Computed values

Calculations on CuMgV2O7 (space group #9) with r2SCAN+U yield a modulus of rigidity of 32 GPa and a tensile modulus of 84 GPa.
Calculations on Ba2Au3Si (space group #69) with r2SCAN+rVV10 yield a cell volume per atom of 27.5 Å³ per atom.
With r2SCAN+rVV10, from the optical spectrum, we obtain for 4Ha-NbSe2 a plasma frequency of the Drude term of 1.41 eV. In the lab, NbSe2 (P63/mmc) shows a plasma energy of 1.21 eV (along c, from the integrated optical conductivity, on a single crystal).
With r²SCAN, we obtain for Mg2ZnSe2S (space group #9) an enthalpy of formation of -1.30 eV/atom.
Calculations on B2 ScRh (space group Pm-3m) with r²SCAN yield a r2SCAN square-wire resistivity ρ (w = 8 nm, T = 300 K, any SOC correction included) of 22.6 uOhm cm, a Drude relaxation time at 300 K (r2SCAN, with any spin-orbit correction) of 65.6 fs, a ρph(77 K) from Ziman's formula (r2SCAN, with any SOC correction) of 0.52 uOhm cm, a Drude plasma frequency from r2SCAN, SOC-corrected where applicable of 4.53 eV, a d ln ρe-ph/dT at T = 300 K (r2SCAN, SOC-corrected where applicable) of 0.370 % per K and a resistivity anisotropy ρ_max/ρ_min (r2SCAN, with any spin-orbit correction) of 1.00.
Calculations on MoPt2 (space group #71) with r2SCAN+rVV10 yield a cell volume per atom of 15.0 Å³ per atom. As measured, MoPt2 (Immm) has a volume of 14.77 Å³/atom (diffraction).
With r²SCAN, we obtain for Ti5Si4 (space group #92) a mean imaginary relative permittivity ε″ due to interband transitions in the 800–2500 nm range of 32.6, a volume-normalized absorption cross-section of a small spherical particle in water, averaged over λ = 700–1350 nm of 5.5 μm² per μm³ and a volume-normalized absorption cross-section of a small spherical particle in water, averaged over λ = 400–700 nm of 15.1 μm² per μm³.
Calculations on MgAl2Te2S2 (space group #166) with G0W0@r2SCAN yield an onset energy of fast electron-initiated impact ionization (G0W0) of 7.08 eV, a one-shot GW band gap adopted for the impact-ionization rate calculation of 3.70 eV, a G0W0 onset of fast hole-initiated impact ionisation of 10.5 eV and a G_0W_0 lifetime τe at E − E_CBM = 15 eV of 0.59 fs.
Calculations on Ca3Ga2P4 (space group #15) with perturbation theory (r2SCAN) yield an AMSET input high-frequency relative permittivity of 8.7.
Calculations on pyrite-type MgSe2 (space group Pa-3) with perturbation theory (r2SCAN) yield an AMSET input high-frequency relative permittivity of 6.5.
With AMSET without the carriers' screening of phonons (r2SCAN's bands fitted to HSE06's, with spin-orbit coupling), we obtain for chalcopyrite AgGaSe2 a Fröhlich scattering fraction for holes in the impurity-free crystal at 600 K of 90 %, a best-to-worst-axis S²σ ratio at 600 K from AMSET, at the hole concentration that maximises the best-axis S²σ of 1.1, a doping-optimised p-type AMSET power factor along the most favourable axis at 600 K of 9.9 μW/(cm K²), a p-type conductivity at p = 10¹⁹ cm⁻³ and 600 K (AMSET) of 22 S/cm and an AMSET-calculated mobility at 600 K for a hole concentration of 10¹⁹ cm⁻³ of 14 cm2/V·s.
With r²SCAN, we obtain for 2H-AlN an energy of the next band above the CBM at the same k-point, relative to the CBM of 2.65 eV, a smallest energy separation to the next band among states near the valence band maximum of 0.13 eV, a hole effective mass in the lightest direction of 0.42 m0, an effective hole mass mh* along the direction of largest mass of 3.67 m0, a depth of the highest opposite-spin valence state below the valence band maximum of 0.00 eV and an energy separation between the highest and second-highest valence bands at the VBM k-point of 0.23 eV.
Calculations on DyHCl2 (space group P63/mmc) with HSE06 (remark: 4f levels left out) yield a calculated Eg^dir of 5.39 eV and a bandgap calculated with spin–orbit coupling (SOC) of 5.35 eV.
With HSE06, we obtain for Dy3Cu3Sb4 (space group #220) an enthalpy of formation of -0.87 eV/atom.
With r2SCAN+rVV10, we obtain for Ba2NiZn (space group #160) a magnetization M of 0.00 μ_B/atom.
With r2SCAN+rVV10, we obtain for SrPtAs (space group P63/mmc) an incompressibility of 85 GPa.
Calculations on SmTi4N6 (space group #63) with r2SCAN+DMFT at 600 K with no U on the anions, paramagnetic, from the conductivity under 0.5 eV yield a plasma energy ħω_p from σ1(ω) below 0.5 eV in dynamical mean-field theory of 2.61 eV.
With r²SCAN, we obtain for the (110) ThNiGe3 surface (space group #10) (spin-unpolarized) a γ_surf of 1.14 J m-2.
With r²SCAN, we obtain for C15b MgCu4Sn a middle principal plasma frequency normalised by the highest of 1, a solar absorption efficiency of a flat surface of 33 %, a visible light transmittance of a film 10 nm thick of 14 %, a plasmonic quality factor −ε1/ε2 at 633 nm of 0.72, a reflectivity at 633 nm of 76 % and a reflectivity difference ΔR between polarisations at λ = 633 nm of 0 points.
With r²SCAN, we obtain for Sr2GaTaO6 (space group #87) a magnetization M of 0.00 μ_B/atom.
With r²SCAN, we obtain for Ca3Ga2N4 (space group #15) a magnetization M of 0.00 μ_B/atom.
Calculations on Mg3CdS4 (space group #215) with r2SCAN+rVV10 yield a maximum electromechanical coupling coefficient k_t² of 2.3 %, a highest longitudinal piezoelectric charge constant of 6.4 pC/N, a maximum longitudinal piezoelectric stress coefficient of 0.38 C/m2, a largest transverse piezoelectric stress coefficient e31,f of a film clamped in plane of 0.35 C/m2, a maximum piezoelectric voltage constant g33 of 101.1 mV m/N and a maximum piezoelectric energy-harvesting FOM (e31,f)²/(ε_0ε_r) of 2.0 GPa.
With phonons alone in r2SCAN, at 300 K, we obtain for Ti3NbC4 (space group #65) a conduction-electron mean free path at 300 K calculated with r2SCAN plus any correction for spin-orbit interaction of 8.6 nm and a phonon-limited electrical resistivity at 300 K (r2SCAN, including any spin-orbit correction) of 15.57 uOhm cm.
Calculations on MgZn3O4 (space group #8) with AMSET without the carriers' screening of phonons (r2SCAN's bands fitted to HSE06's, with spin-orbit coupling) yield a hole mobility at 900 K (AMSET) of 1 cm2/V·s, an AMSET-calculated p-type power factor maximized over carrier concentration at 900 K of 6.5 μW/(cm K²), a Seebeck coefficient calculated with AMSET at 900 K and a hole concentration of 10¹⁹ cm⁻³ of 602 μV K⁻¹, a figure of merit zT at 900 K and optimal hole doping, using an assumed value of κl of 0.48, an AMSET-calculated p-type mobility at 900 K along the axis with the second-highest mobility of 1 cm2/V·s and a hole POP scattering rate at 900 K (undoped crystal) of 625.1 per ps.
With r²SCAN, we obtain for Nb6Cu7 (space group #166) a magnetization M of 0.17 μ_B/atom.
With DD-r2SCANH with spin-orbit coupling, we obtain for Y2MgSe4 (space group Fd-3m) a bandgap difference (lowest direct − fundamental, DD-r2SCANH) of 0.00 eV.
With r²SCAN, we obtain for Cu4Au3Al (space group #71) a modulus of rigidity of 45 GPa and a tensile modulus of 123 GPa.
With G0W0@r2SCAN, we obtain for Zr2ZnN (space group #63) a hot-electron lifetime at 2 eV (G0W0) of 6.2 fs, a G0W0 electron inelastic scattering length at 2 eV of 2.4 nm, a G0W0 electron inelastic scattering length at 5 eV of 0.5 nm, a τh at 2 eV (G₀W₀) of 4.2 fs and a G0W0 hole inelastic mean free path at 2 eV of 1.4 nm.
Calculations on MgCdSe2 (space group #33) with r²SCAN yield a ρ of 4.46 g/cm³, an energy relative to the most stable decomposition products of 1 meV/atom and a cohesive energy of 3.08 eV/atom.
With r2SCAN+rVV10, we obtain for the (01-11) surface of hexagonal La2O2S (space group P-3m1) a valence band maximum below the vacuum level of 5.04 eV.
Calculations on Ba2NpMoO6 (space group I4/m) with r2SCAN+U yield an enthalpy of formation of -3.09 eV/atom.
With r2SCAN+rVV10, harmonic, we obtain for zinc blende ZnS (space group #216) a single-axis r.m.s. atomic displacement √⟨u²⟩ of Zn at T = 298 K (r2SCAN meta-GGA) of 0.102 Å.